Simulation summary

Sr2HfZrO6 in Fm-3m
functional: r2SCAN meta-GGA
a-axis lattice constant: 8.265 angstrom
mass density: 6.363 g/cc
average nearest-neighbor distance ⟨d_NN⟩: 2.233 angstrom

Ti5Nb2N7 in C2/m, No. 12, +1.5% biaxial strain in the (010) plane
functional: DFT (PBE)
a-axis lattice constant: 10.25 angstrom
unit-cell edge length b: 3.006 angstrom
lattice parameter c: 9.261 angstrom
mass density: 6.119 g/cc
average nearest-neighbor distance ⟨d_NN⟩: 2.135 angstrom
shortest N–X distance (X in the first shell): 2.111 angstrom

Ga4AlSb5 in I-4, No. 82
functional: DFT (PBEsol)
a-axis lattice constant: 9.682 angstrom
lattice parameter c: 6.124 angstrom
mass density: 5.291 g/cc
average nearest-neighbor distance ⟨d_NN⟩: 2.649 angstrom

Mn2AuZn in P4/mmm, No. 123
functional: DFT (PBEsol)
a-axis lattice constant: 3.170 angstrom
lattice parameter c: 5.694 angstrom
mass density: 10.80 g/cc
average nearest-neighbor distance ⟨d_NN⟩: 2.632 angstrom
shortest Mn–X distance (X in the first shell): 2.609 angstrom
longest Mn–neighbour distance in the first coordination sphere: 3.170 angstrom

Sr2MnNiO5 in Ima2, No. 46
functional: PBE+U
a-axis lattice constant: 16.09 angstrom
unit-cell edge length b: 5.613 angstrom
lattice parameter c: 5.538 angstrom

orthorhombic NaTaO3 in Pnma, No. 62, at 6 GPa
functional: DFT (PBEsol)
a-axis lattice constant: 5.466 angstrom
unit-cell edge length b: 7.678 angstrom
lattice parameter c: 5.376 angstrom
mass density: 7.416 g/cc
average nearest-neighbor distance ⟨d_NN⟩: 2.038 angstrom
shortest Na–X distance (X in the first shell): 2.313 angstrom
lab value: NaTaO3 (Pnma): a = 5.658, b = 7.931, c = 5.588 Å (diffraction, on the paper's own axes); NaTaO3 (perovskite type, Pnma) at ambient pressure: density 7.119 g/cm³ (X-ray cell volume)

Cs2Pt in P63/mmc, No. 194
functional: DFT (PBEsol)
remark: doubtful
a-axis lattice constant: 5.664 angstrom
lattice parameter c: 7.701 angstrom
average nearest-neighbor distance ⟨d_NN⟩: 3.445 angstrom

Cd3Zn5 in Pmm2, at 12 GPa
functional: DFT (PBEsol)
a-axis lattice constant: 2.797 angstrom
unit-cell edge length b: 8.799 angstrom
lattice parameter c: 4.823 angstrom
mass density: 9.292 g/cc
average nearest-neighbor distance ⟨d_NN⟩: 2.675 angstrom
shortest Cd–X distance (X in the first shell): 2.675 angstrom

MnFePtNi5 in Amm2, No. 38
functional: DFT (PBEsol)
a-axis lattice constant: 3.557 angstrom
unit-cell edge length b: 7.163 angstrom
lattice parameter c: 7.165 angstrom
mass density: 10.90 g/cc
average nearest-neighbor distance ⟨d_NN⟩: 2.468 angstrom

Nd2NiO4 in Fmmm, No. 69, at 10 GPa
functional: DFT (PBEsol)
a-axis lattice constant: 5.174 angstrom
unit-cell edge length b: 5.224 angstrom
lattice parameter c: 12.01 angstrom
mass density: 8.413 g/cc
average nearest-neighbor distance ⟨d_NN⟩: 2.032 angstrom
shortest Nd–X distance (X in the first shell): 2.236 angstrom

InAlSb2 in P-4m2, No. 115, -2.25% biaxial strain in the (001) plane
functional: DFT (PBE)
a-axis lattice constant: 4.439 angstrom
lattice parameter c: 6.558 angstrom
mass density: 4.950 g/cc
average nearest-neighbor distance ⟨d_NN⟩: 2.727 angstrom
shortest Al–X distance (X in the first shell): 2.694 angstrom
longest Al–neighbour distance in the first coordination sphere: 2.694 angstrom

Mg2VO4 in Fd-3m, No. 227, spins alternating (001) planes
functional: r2SCAN meta-GGA
a-axis lattice constant: 8.319 angstrom
mass density: 3.773 g/cc
average nearest-neighbor distance ⟨d_NN⟩: 1.891 angstrom
lab value: Mg2VO4 (spinel, Fd-3m): a = 8.389 Å (slowly cooled), density 3.66 g/cm³ (X-ray density)

spinel HgAl2S4
functional: DFT (PBE)
a-axis lattice constant: 10.40 angstrom
mass density: 4.524 g/cc
average nearest-neighbor distance ⟨d_NN⟩: 2.461 angstrom
lab value: a = 10.28 Å (spinel, metastable high-pressure phase), density 4.68 g/cm³ (spinel, metastable high-pressure phase, X-ray density)

CuO in P42/mmc, No. 131, +2.4% biaxial strain in the (001) plane
functional: DFT (PBEsol)
a-axis lattice constant: 2.967 angstrom
lattice parameter c: 5.011 angstrom
mass density: 5.989 g/cc
average nearest-neighbor distance ⟨d_NN⟩: 1.942 angstrom
shortest Cu–X distance (X in the first shell): 1.942 angstrom
longest Cu–neighbour distance in the first coordination sphere: 1.942 angstrom
lab value: unstrained CuO (tenorite, C2/c): density 6.5 g/cm³ (mineral specific gravity)

HfTi3C2N2 in Pmm2, No. 25, +1.5% uniaxial strain along [010]
functional: DFT (PBEsol)
a-axis lattice constant: 3.066 angstrom
unit-cell edge length b: 4.382 angstrom
lattice parameter c: 6.141 angstrom
mass density: 7.528 g/cc
average nearest-neighbor distance ⟨d_NN⟩: 2.144 angstrom
shortest C–X distance (X in the first shell): 2.115 angstrom

α-AgF2
functional: r2SCAN+D3(BJ)
a-axis lattice constant: 5.198 angstrom
unit-cell edge length b: 5.637 angstrom
mass density: 5.935 g/cc
average nearest-neighbor distance ⟨d_NN⟩: 2.089 angstrom
shortest F–X distance (X in the first shell): 2.089 angstrom
longest F–neighbour distance in the first coordination sphere: 2.093 angstrom
lab value: a = 5.568, b = 5.831, c = 5.101 Å (orthorhombic Pbca, single crystal, single-crystal X-ray diffraction, on the paper's own axes), density 5.942 g/cm³ (293 K)

MgSnO2 in Imma, No. 74
functional: PBE+D3(BJ)
a-axis lattice constant: 5.530 angstrom
unit-cell edge length b: 5.578 angstrom
lattice parameter c: 8.509 angstrom
mass density: 4.430 g/cc
average nearest-neighbor distance ⟨d_NN⟩: 2.058 angstrom
shortest O–X distance (X in the first shell): 2.003 angstrom

TaNb3C4 in Pmm2
functional: DFT (PBEsol)
a-axis lattice constant: 3.120 angstrom
unit-cell edge length b: 10.67 angstrom
lattice parameter c: 5.407 angstrom
mass density: 9.364 g/cc
average nearest-neighbor distance ⟨d_NN⟩: 2.210 angstrom
shortest Nb–X distance (X in the first shell): 2.181 angstrom

La3Sn4 in Cmcm, No. 63, -1.5% uniaxial strain along [010]
functional: DFT (PBE)
a-axis lattice constant: 4.608 angstrom
unit-cell edge length b: 11.81 angstrom
lattice parameter c: 16.07 angstrom
mass density: 6.768 g/cc
average nearest-neighbor distance ⟨d_NN⟩: 3.142 angstrom
shortest La–X distance (X in the first shell): 3.207 angstrom
lab value: La3Sn4 (Cmcm): a = 4.514, b = 11.904, c = 15.838 Å (single crystal, single-crystal X-ray diffraction, on the paper's own axes)

Sn2PtS3Se3 in Cm, No. 8
functional: r2SCAN+rVV10
a-axis lattice constant: 19.11 angstrom
unit-cell edge length b: 3.703 angstrom
lattice parameter c: 5.902 angstrom
mass density: 6.087 g/cc
average nearest-neighbor distance ⟨d_NN⟩: 2.519 angstrom
conventional unit-cell parameter β: 90.06 degrees

2H-WSe2, +1.2% biaxial strain in the (0001) plane
functional: PBE+D3(BJ)
a-axis lattice constant: 3.320 angstrom
lattice parameter c: 12.73 angstrom
mass density: 9.340 g/cc
average nearest-neighbor distance ⟨d_NN⟩: 2.543 angstrom
shortest W–X distance (X in the first shell): 2.543 angstrom
longest W–neighbour distance in the first coordination sphere: 2.543 angstrom
lab value: unstrained WSe2 (2H, P63/mmc): a = 3.282, c = 12.937 Å; unstrained WSe2 (hexagonal, P63/mmc): density 9 g/cm³

La8Co4O17 in C2, No. 5
functional: PBE+U
a-axis lattice constant: 11.20 angstrom
unit-cell edge length b: 10.90 angstrom
lattice parameter c: 7.001 angstrom
conventional unit-cell parameter β: 114.1 degrees

W3Re in Immm, No. 71, +3% uniaxial strain along [001]
functional: DFT (PBEsol)
a-axis lattice constant: 3.111 angstrom
unit-cell edge length b: 4.402 angstrom
lattice parameter c: 9.142 angstrom
mass density: 19.57 g/cc
average nearest-neighbor distance ⟨d_NN⟩: 2.696 angstrom
shortest Re–X distance (X in the first shell): 2.695 angstrom

PbZnO2 in R-3m
functional: rev-vdW-DF2
a-axis lattice constant: 3.579 angstrom
lattice parameter c: 34.86 angstrom
mass density: 7.848 g/cc
average nearest-neighbor distance ⟨d_NN⟩: 2.160 angstrom